First-principles data

compound	space group	case	experiment	method	remark	result
La4NAsSb2	No. 10	-	-	GGA-PBEsol	-	computed energy gap 0.0 eV
IrBaSiO6	No. 149	uniaxial strain ε = -1% along [11-20]	-	SevenNet-l3i5 (machine-learned potential)	without LO-TO splitting	ω_max(Γ) 700 cm-1
SnCdPb2Te4	No. 160	uniaxial strain ε = +2% along [0001]	-	r²SCAN	without LO-TO splitting	ω_max(Γ) 130 cm-1
PdSr	No. 166	-	-	r²SCAN	-	average volume per atom 34 Å³ per atom
Y2InSc2N5	No. 12	-	-	HISS	-	computed lowest direct bandgap 2.643 eV; harmonic mean of the directional hole effective masses 0.638 m_e
In6PAs3Sb2	No. 156	-	-	r²SCAN	-	ρ_calc 5.443 g/cm^3; average distance from each atom to its closest neighbor 2.659 Å; unit-cell parameter a 4.389 Å; lattice constant c 21.73 Å; average of the 4 shortest interatomic distances from the In site 2.700 Å
YAg	Pm-3m	-	bulk modulus = 70.1 GPa (single crystal, from measured single-crystal elastic constants)	GGA-PBEsol	-	bulk modulus 77 GPa
CsKPdI4	Pmmm	-	-	SevenNet-l3i5 (machine-learned potential)	-	Debye temperature ΘD from the average sound velocity 89.42 K
GaSc3O6	No. 36	12 GPa	-	r²SCAN	-	ε(0) 14
A15 SnNb3	-	uniaxial strain ε = +1.6% along [001]	unstrained SnNb3 (Pm-3n): volume = 18.49 Å³/atom (diffraction)	r2SCAN+D3(BJ)-ATM	-	average volume per atom 19 Å³ per atom
L12 Ni3Cr	-	uniaxial strain ε = -2% along [001]	-	GGA-PBEsol	-	lowest Γ-point phonon frequency excluding acoustic modes (imaginary reported as negative) 210.3 cm-1
Al2Cu2SeS3	No. 5	-	-	r2SCAN+D3(BJ)	-	average volume per atom 19 Å³ per atom